DFT results

We ran PET-OMat-S (machine-learned potential) on triclinic K₂InGaS₄ [P1] ((2+2) SL) and found that its Voigt–Reuss–Hill shear modulus is 4.65 GPa, its aggregate Young's modulus Y (VRH) is 12.12 GPa, its Poisson's ratio from the Hill-averaged bulk and shear moduli is 0.302, its polycrystalline longitudinal elastic wave velocity vl is 2.618 km/s, its transverse elastic wave velocity in the polycrystal is 1.393 km/s and its ΘD (elastic) is 143.2 K.
When tetragonal TaNi₃Ga₂ [P4/mmm] is calculated with PET-OMat-S (machine-learned potential), the Voigt–Reuss–Hill shear modulus is 49.61 GPa, the aggregate Young's modulus Y (VRH) is 135.6 GPa, the elastic tensor component C11 is 197.4 GPa, the elastic tensor component C12 is 155.4 GPa, the elastic tensor component C13 is 157.4 GPa and the elastic tensor component C33 is 191.5 GPa.
When Sc2AgCu [Cmcm] is calculated with MACE-MPA-0 (machine-learned potential), the Voigt–Reuss–Hill shear modulus is 35.17 GPa, the aggregate Young's modulus Y (VRH) is 91.15 GPa, the frequency of the highest optical mode at Γ in the computed cell is 198.0 cm-1, the Poisson's ratio from the Hill-averaged bulk and shear moduli is 0.296, the polycrystalline longitudinal elastic wave velocity vl is 4.600 km/s and the transverse elastic wave velocity in the polycrystal is 2.476 km/s.
We ran PET-OMat-S (machine-learned potential) on monoclinic Rh₂PtTi₂Al₂ [P2₁/m] ((2+2) SL) and found that its Voigt–Reuss–Hill shear modulus is 64.35 GPa, its aggregate Young's modulus Y (VRH) is 169.5 GPa, its Poisson's ratio from the Hill-averaged bulk and shear moduli is 0.317, its polycrystalline longitudinal elastic wave velocity vl is 5.392 km/s, its transverse elastic wave velocity in the polycrystal is 2.789 km/s and its ΘD (elastic) is 370.5 K.
We ran MACE-MPA-0 (machine-learned potential) on orthorhombic CaPd₂Al [Pmmn] and found that its Voigt–Reuss–Hill shear modulus is 19.54 GPa, its aggregate Young's modulus Y (VRH) is 51.10 GPa, its frequency of the highest optical mode at Γ in the computed cell is 291.8 cm-1, its Poisson's ratio from the Hill-averaged bulk and shear moduli is 0.308, its polycrystalline longitudinal elastic wave velocity vl is 3.523 km/s and its transverse elastic wave velocity in the polycrystal is 1.857 km/s.
We ran SevenNet-0 (machine-learned potential) on orthorhombic W₂Co₅Ir₅ [Pmmm] ((1+1) SL) and found that its Voigt–Reuss–Hill shear modulus is 69.76 GPa, its aggregate Young's modulus Y (VRH) is 192.8 GPa, its Poisson's ratio from the Hill-averaged bulk and shear moduli is 0.382, its polycrystalline longitudinal elastic wave velocity vl is 4.637 km/s, its transverse elastic wave velocity in the polycrystal is 2.026 km/s and its ΘD (elastic) is 288.1 K.
We ran DFT-r2SCAN on tetragonal Pb₂SeS [P4/mmm] ((1+1) SL) and found that its Voigt–Reuss–Hill shear modulus is 30.70 GPa, its aggregate Young's modulus Y (VRH) is 77.53 GPa, its Poisson's ratio from the Hill-averaged bulk and shear moduli is 0.263, its polycrystalline longitudinal elastic wave velocity vl is 3.505 km/s, its transverse elastic wave velocity in the polycrystal is 1.989 km/s and its ΘD (elastic) is 216.5 K.
We ran DFT-r2SCAN on trigonal MgZnO₂ [P3m1] ((3+3) SL) and found that its Voigt–Reuss–Hill shear modulus is 46.44 GPa, its aggregate Young's modulus Y (VRH) is 125.2 GPa, its Poisson's ratio from the Hill-averaged bulk and shear moduli is 0.347, its polycrystalline longitudinal elastic wave velocity vl is 6.815 km/s, its transverse elastic wave velocity in the polycrystal is 3.295 km/s and its ΘD (elastic) is 484.2 K.
We ran SevenNet-0+D3(BJ) (machine-learned potential) on triclinic La₂AgAuO₄ [P1̄] ((1+1) SL) and found that its Voigt–Reuss–Hill shear modulus is 29.47 GPa, its aggregate Young's modulus Y (VRH) is 80.23 GPa, its frequency of the highest optical mode at Γ in the computed cell is 550.3 cm-1, its Poisson's ratio from the Hill-averaged bulk and shear moduli is 0.361, its polycrystalline longitudinal elastic wave velocity vl is 4.271 km/s and its transverse elastic wave velocity in the polycrystal is 1.992 km/s.
We ran DFT (LDA) on cubic cadmium(II) selenide [F4̄3m] and found that its Voigt–Reuss–Hill shear modulus is 16.75 GPa, its aggregate Young's modulus Y (VRH) is 45.87 GPa, its elastic tensor component C11 is 71.16 GPa, its elastic tensor component C12 is 52.20 GPa, its elastic tensor component C44 is 24.51 GPa and its Poisson's ratio from the Hill-averaged bulk and shear moduli is 0.369. In experiments on CdSe (F-43m), the Young's modulus is 53 GPa (film, on GaSb (211)B substrate, nanoindentation). In experiments on CdSe (P63mc), the shear modulus is 15.3 GPa and the Poisson's ratio is 0.38 (polycrystal, 295 K, from pulse-echo speeds of sound).
When Hf4ZnSn [P4/nmm] (2 + 2 superlattice) is calculated with MACE-MPA-0 (machine-learned potential), the Voigt–Reuss–Hill shear modulus is 30.26 GPa, the aggregate Young's modulus Y (VRH) is 81.47 GPa, the Poisson's ratio from the Hill-averaged bulk and shear moduli is 0.346, the polycrystalline longitudinal elastic wave velocity vl is 3.289 km/s, the transverse elastic wave velocity in the polycrystal is 1.595 km/s and the ΘD (elastic) is 193.8 K.
We ran MEAM (force field) on orthorhombic Mn₂CoNi [Cmmm] and found that its Voigt–Reuss–Hill shear modulus is 60.89 GPa, its aggregate Young's modulus Y (VRH) is 162.8 GPa, its frequency of the highest optical mode at Γ in the computed cell is 271.6 cm-1, its Poisson's ratio from the Hill-averaged bulk and shear moduli is 0.337, its polycrystalline longitudinal elastic wave velocity vl is 5.512 km/s and its transverse elastic wave velocity in the polycrystal is 2.732 km/s.
When L21 FeCo₂Ge is calculated with PET-OMat-S (machine-learned potential), the Voigt–Reuss–Hill shear modulus is 62.95 GPa, the aggregate Young's modulus Y (VRH) is 167.9 GPa, the elastic tensor component C11 is 208.8 GPa, the elastic tensor component C12 is 147.4 GPa, the elastic tensor component C44 is 101.3 GPa and the Poisson's ratio from the Hill-averaged bulk and shear moduli is 0.333.
We ran PET-OMat-S (machine-learned potential) on tetragonal MoPdCoNiGe₂ [P4mm] ((1+1) SL) and found that its Voigt–Reuss–Hill shear modulus is 56.23 GPa, its aggregate Young's modulus Y (VRH) is 152.4 GPa, its elastic tensor component C11 is 214.8 GPa, its elastic tensor component C12 is 148.5 GPa, its elastic tensor component C13 is 145.8 GPa and its elastic tensor component C33 is 281.5 GPa.
We ran PET-OMat-S (machine-learned potential) on orthorhombic NbW₃ [Immm] and found that its Voigt–Reuss–Hill shear modulus is 104.0 GPa, its aggregate Young's modulus Y (VRH) is 275.6 GPa, its Poisson's ratio from the Hill-averaged bulk and shear moduli is 0.325, its polycrystalline longitudinal elastic wave velocity vl is 4.995 km/s, its transverse elastic wave velocity in the polycrystal is 2.542 km/s and its ΘD (elastic) is 332.3 K.
When antifluorite dimagnesium silicide is calculated with DFT-r2SCAN, the Voigt–Reuss–Hill shear modulus is 51.31 GPa, the aggregate Young's modulus Y (VRH) is 119.1 GPa, the elastic tensor component C11 is 128.6 GPa, the elastic tensor component C12 is 23.30 GPa, the elastic tensor component C44 is 50.44 GPa and the Poisson's ratio from the Hill-averaged bulk and shear moduli is 0.160. In experiments on it, the shear modulus is 47.6 GPa (Voigt average from measured stiffnesses), the Young's modulus is 120 GPa (antifluorite), the C11 is 121 GPa, the C12 is 22 GPa, the C44 is 46.4 GPa (300 K) and the Poisson's ratio is 0.18.
When tetragonal CdHgSe₂ [P4̄m2] ((1+1) SL) is calculated with Stillinger-Weber (force field), the Voigt–Reuss–Hill shear modulus is 24.59 GPa, the aggregate Young's modulus Y (VRH) is 63.81 GPa, the Poisson's ratio from the Hill-averaged bulk and shear moduli is 0.298, the polycrystalline longitudinal elastic wave velocity vl is 3.491 km/s, the transverse elastic wave velocity in the polycrystal is 1.874 km/s and the ΘD (elastic) is 205.3 K.
When MnCrB4 [P6/mmm] (2 + 2 superlattice) is calculated with DFT-r2SCAN (remark: doubtful), the Voigt–Reuss–Hill shear modulus is 171.9 GPa, the aggregate Young's modulus Y (VRH) is 407.6 GPa, the elastic tensor component C11 is 589.1 GPa, the elastic tensor component C12 is 136.3 GPa, the elastic tensor component C13 is 74.54 GPa and the elastic tensor component C33 is 309.2 GPa.
We ran PET-OMat-S (machine-learned potential) on triclinic Ni₂ZrTi [P1̄] ((4+4) SL) and found that its Voigt–Reuss–Hill shear modulus is 35.73 GPa, its aggregate Young's modulus Y (VRH) is 98.88 GPa, its Poisson's ratio from the Hill-averaged bulk and shear moduli is 0.384, its polycrystalline longitudinal elastic wave velocity vl is 5.218 km/s, its transverse elastic wave velocity in the polycrystal is 2.265 km/s and its ΘD (elastic) is 306.9 K.
When orthorhombic Fe₄Co₂MnNi [Pmmm] ((1+1) SL) is calculated with SevenNet-l3i5 (machine-learned potential) (remark: doubtful: it relaxed to a cell whose proportions differ from the given one's by over 8%), the Voigt–Reuss–Hill shear modulus is 77.53 GPa, the aggregate Young's modulus Y (VRH) is 210.4 GPa, the Poisson's ratio from the Hill-averaged bulk and shear moduli is 0.357, the polycrystalline longitudinal elastic wave velocity vl is 6.329 km/s, the transverse elastic wave velocity in the polycrystal is 2.986 km/s and the ΘD (elastic) is 451.8 K.
When rhombohedral Ti₂Pd₃Pt₃ [R3̄m] ((1+1) SL) is calculated with PET-OMAD-S (machine-learned potential), the Voigt–Reuss–Hill shear modulus is 108.6 GPa, the aggregate Young's modulus Y (VRH) is 278.2 GPa, the Poisson's ratio from the Hill-averaged bulk and shear moduli is 0.281, the polycrystalline longitudinal elastic wave velocity vl is 5.009 km/s, the transverse elastic wave velocity in the polycrystal is 2.765 km/s and the ΘD (elastic) is 375.2 K.
When tetragonal Sc₂HfZrN₄ [P4/mmm] ((1+1) SL) is calculated with PET-OMAD-S (machine-learned potential), the Voigt–Reuss–Hill shear modulus is 171.6 GPa, the aggregate Young's modulus Y (VRH) is 410.8 GPa, the elastic tensor component C11 is 440.2 GPa, the elastic tensor component C12 is 147.0 GPa, the elastic tensor component C13 is 84.68 GPa and the elastic tensor component C33 is 520.5 GPa.
When monoclinic CoIrPt₂Cu₂ [Cm] ((2+2) SL) is calculated with MACE-MPA-0 (machine-learned potential), the Voigt–Reuss–Hill shear modulus is 78.93 GPa, the aggregate Young's modulus Y (VRH) is 210.4 GPa, the Poisson's ratio from the Hill-averaged bulk and shear moduli is 0.333, the polycrystalline longitudinal elastic wave velocity vl is 4.505 km/s, the transverse elastic wave velocity in the polycrystal is 2.254 km/s and the ΘD (elastic) is 314.7 K.
When GeSe2 [I-42d] is calculated with PET-MAD-S 1.6 (machine-learned potential), the Voigt–Reuss–Hill shear modulus is 14.30 GPa, the aggregate Young's modulus Y (VRH) is 35.05 GPa, the elastic tensor component C11 is 37.60 GPa, the elastic tensor component C12 is 2.66 GPa, the elastic tensor component C13 is 20.58 GPa and the elastic tensor component C33 is 38.90 GPa. Measurements on GeSe2 (amorphous) find a shear modulus of 11 GPa and a Young's modulus of 27.5 GPa.
When monoclinic TaAlSi [P2₁/m] ((4+4) SL) is calculated with PET-OMat-S (machine-learned potential), the Voigt–Reuss–Hill shear modulus is 77.24 GPa, the aggregate Young's modulus Y (VRH) is 196.9 GPa, the Poisson's ratio from the Hill-averaged bulk and shear moduli is 0.275, the polycrystalline longitudinal elastic wave velocity vl is 5.463 km/s, the transverse elastic wave velocity in the polycrystal is 3.044 km/s and the ΘD (elastic) is 403.2 K.
When orthorhombic V₂Ni₃Pd₃ [Pmmn] ((2+2) SL) is calculated with PET-OMat-S (machine-learned potential), the Voigt–Reuss–Hill shear modulus is 80.23 GPa, the aggregate Young's modulus Y (VRH) is 210.8 GPa, the Poisson's ratio from the Hill-averaged bulk and shear moduli is 0.314, the polycrystalline longitudinal elastic wave velocity vl is 5.562 km/s, the transverse elastic wave velocity in the polycrystal is 2.898 km/s and the ΘD (elastic) is 410.8 K.
We ran PET-MAD-S 1.6 (machine-learned potential) on HfAuGa [F-43m] and found that its Voigt–Reuss–Hill shear modulus is 32.93 GPa, its aggregate Young's modulus Y (VRH) is 91.07 GPa, its elastic tensor component C11 is 153.7 GPa, its elastic tensor component C12 is 117.5 GPa, its elastic tensor component C44 is 49.10 GPa and its frequency of the highest optical mode at Γ in the computed cell is 173.1 cm-1.
When tetragonal MoCo₃Ni₄ [I4/mmm] is calculated with PET-OMat-S (machine-learned potential), the Voigt–Reuss–Hill shear modulus is 98.85 GPa, the aggregate Young's modulus Y (VRH) is 256.5 GPa, the elastic tensor component C11 is 297.8 GPa, the elastic tensor component C12 is 184.1 GPa, the elastic tensor component C13 is 160.3 GPa and the elastic tensor component C33 is 294.6 GPa.
We ran DFT-PBEsol on trigonal FrKAgAuTe₂ [P3̄m1] ((2+2) SL) and found that its Voigt–Reuss–Hill shear modulus is 15.91 GPa, its aggregate Young's modulus Y (VRH) is 40.42 GPa, its elastic tensor component C11 is 78.48 GPa, its elastic tensor component C12 is 37.76 GPa, its elastic tensor component C13 is 11.61 GPa and its elastic tensor component C33 is 29.34 GPa.
We ran SevenNet-0 (machine-learned potential) on cubic LiLuPdSi [F4̄3m] and found that its Voigt–Reuss–Hill shear modulus is 9.38 GPa, its aggregate Young's modulus Y (VRH) is 27.17 GPa, its elastic tensor component C11 is 91.03 GPa, its elastic tensor component C12 is 87.38 GPa, its elastic tensor component C44 is 23.23 GPa and its frequency of the highest optical mode at Γ in the computed cell is 370.2 cm-1.
When α-ThSi2-type calcium disilicide is calculated with PET-OMat-S (machine-learned potential), the Voigt–Reuss–Hill shear modulus is 28.35 GPa, the aggregate Young's modulus Y (VRH) is 73.95 GPa, the elastic tensor component C11 is 81.11 GPa, the elastic tensor component C12 is 41.14 GPa, the elastic tensor component C13 is 45.99 GPa and the elastic tensor component C33 is 170.1 GPa.
We ran SevenNet-l3i5 (machine-learned potential) on rhombohedral CdSc₂O [R3̄m] (remark: doubtful: it relaxed to a cell whose proportions differ from the given one's by over 8%) and found that its Voigt–Reuss–Hill shear modulus is 51.61 GPa, its aggregate Young's modulus Y (VRH) is 138.8 GPa, its elastic tensor component C11 is 218.0 GPa, its elastic tensor component C12 is 97.77 GPa, its elastic tensor component C13 is 115.6 GPa and its elastic tensor component C33 is 254.0 GPa.